| Compound | Space group | Case | measured | Theory | Remark | Result |
|---|---|---|---|---|---|---|
| Cd3SeTe2 | P3m1 | +2% uniaxial strain along [0001] | - | r²SCAN | - | volume 33.4 Å3/atom |
| GeSc$_2$Te$_4$ | R-3m | - | - | r2SCAN+rVV10 | - | calculated minimum direct band gap 1.157 eV |
| alpha-LiH2N | I-4 | - | formation enthalpy = -180 kJ/mol (tetragonal) | PBEsol+SOC | - | heat of formation -0.56 eV atom⁻¹ |
| As$_2$Ca$_2$Zn | I4/mmm | - | - | PET-OMAD-S (machine-learned potential) | without LO-TO splitting | highest Γ-point phonon frequency 337 cm^-1 |
| ordered InP$_{0.25}$As$_{0.25}$Sb$_{0.5}$ | Aem2 | - | - | GGA-PBE | doubtful: it includes the strain energy of another functional's geometry | energy per atom referenced to the I-4 atomic arrangement 0.850 meV/atom |
| Te$_2$VZr$_6$ | P-62m | - | - | GGA-PBE | - | heat of formation -0.44 eV atom⁻¹ |
| Sr2HfPbO6 | P4/mmm | - | - | MACE-MPA-0 (machine-learned potential) | - | heat of formation -2.64 eV atom⁻¹ |
| N$_3$Sc$_2$Y | P-3m1 | - | - | GGA-PBE | - | volume 12.5 Å3/atom |
| STeTi | P3m1 | - | - | r2SCAN+rVV10 | - | electronic DOS in a window of about ±0.4 eV centered on the Fermi energy 0.389 states/eV per atom |
| Ge$_6$SiSn$_5$ | P3m1 | +3% (11-20) biaxial strain | - | PET-OMat-S (machine-learned potential) | - | volume 29.9 Å3/atom |
| Ba$_3$Co$_4$Sn$_4$ | I-43m | - | - | GGA-PBE | - | heat of formation -0.22 eV atom⁻¹ |
| CaCo$_2$LaO$_6$ | Fm-3m | - | - | r²SCAN | - | magnetic moment per atom 0.41 Bohr magnetons per atom |
| CGeSi$_2$ | Pmn2$_1$ | (001) plane strained biaxially by +1.5%, remaining dimensions unchanged | - | GGA-PBEsol | - | electronic DOS in a window of about ±0.2 eV centered on the Fermi energy 0.180 states/eV per atom; average in-plane normal stress (+ tensile, − compressive) 4.659 GPa |
| ordered InGa$_{0.5}$Al$_{0.5}$O$_3$ | R3 | - | - | GGA-PBEsol | - | heat of formation -2.05 eV atom⁻¹ |
| MoFe2B4 | Immm | -1.5% uniaxial strain along [001] | - | LAK | doubtful: the cells may be in different spin or electronic states, so their differences needn't come from the stated change | magnetic moment per atom 0.39 Bohr magnetons per atom |
| GeSb$_2$Te$_4$ | - | ultrathin sheet | - | revTPSS | - | calculated energy gap 0.47 eV |
| KF | Fm-3m | - | volume = 19.11 Å³/atom (diffraction) | r²SCAN | - | volume 18.5 Å3/atom |
| Bi$_2$Hf$_5$Mn | I4/mcm | - | - | GGA-PBE | - | cell length a 11.13 Å; lattice parameter c 5.695 Å |
| BaMn$_3$O$_{12}$V$_4$ | P1 | - | - | r²SCAN | - | magnetic moment per atom 0.95 Bohr magnetons per atom |
| HfO$_4$Si | Ima2 | P = 3 GPa | - | HSE | - | calculated minimum direct band gap 6.040 eV |
| Ge$_2$Si | I-4m2 | -1% (110) biaxial strain | - | r²SCAN | - | calculated minimum direct band gap 0.599 eV |
| InTe$_3$V | P3m1 | (0001) plane strained biaxially by +2%, remaining dimensions unchanged | - | PBE+D3(BJ) | - | magnetic moment per atom 0.40 Bohr magnetons per atom |
| GaIn$_2$Sb$_3$ | Imm2 | - | - | GGA-PBEsol | doubtful | Hill shear modulus 22.07 GPa; VRH Young's modulus 56.97 GPa; Poisson's ratio from the Hill-averaged bulk and shear moduli 0.291; hardness (Vickers, empirical estimate) 3.332 GPa; longitudinal sound velocity v$_l$ (polycrystalline) 3.637 km s⁻¹; polycrystalline shear wave velocity 1.976 km s⁻¹ |
| ordered Sn$_{0.5}$Si$_{0.125}$Ge$_{0.375}$ | P3m1 | -1.5% (0001) biaxial strain | - | HSEsol | - | calculated energy gap 0.33 eV |
| HfN$_2$OZr | Cm | +1.5% (010) biaxial strain | - | r²SCAN | - | cell length a 13.89 Å; lattice constant b 3.233 Å; lattice parameter c 8.304 Å; calculated density 8.527 g/cm^3; mean nearest-neighbour distance 2.139 Å; shortest center-to-vertex distance in the Hf coordination polyhedron 2.058 Å |
| IrPt2NiSi4 | Pm | +1% biaxial strain in the (010) plane | - | SevenNet-0 (machine-learned potential) | - | volume 14.4 Å3/atom |
| Ba2ZrTiO6 | Amm2 | +3% biaxial strain in the (001) plane | - | GGA-PBEsol | - | calculated minimum direct band gap 2.934 eV |
| tetragonal BaO$_3$Ti | - | P = 2 GPa | BaO3Ti (tetragonal perovskite, P4mm) at ambient pressure: highest zone-centre phonon = 520 cm⁻¹ (powder, 300 K, Raman spectroscopy) | rigid-ion Morse (force field) | doubtful; without LO-TO splitting | highest Γ-point phonon frequency 654 cm^-1 |
| Cu$_4$NbTi | Amm2 | -1% (001) biaxial strain | - | r²SCAN | - | volume 13.4 Å3/atom |
| Ag$_3$Au$_2$Zr$_3$ | Pmm2 | - | - | PET-OMat-S (machine-learned potential) | - | volume 19.4 Å3/atom |
| O$_3$PbZr | P4mm | -0.75% (001) biaxial strain | - | GGA-PBEsol | - | total energy per atom referenced to zero strain 1.132 meV/atom; average in-plane normal stress (+ tensile, − compressive) -1.568 GPa |
| Zr3HfO8 | Pmm2 | +3% uniaxial strain along [001], other dimensions held | - | r²SCAN | - | electron band mass 0.93 m_0 |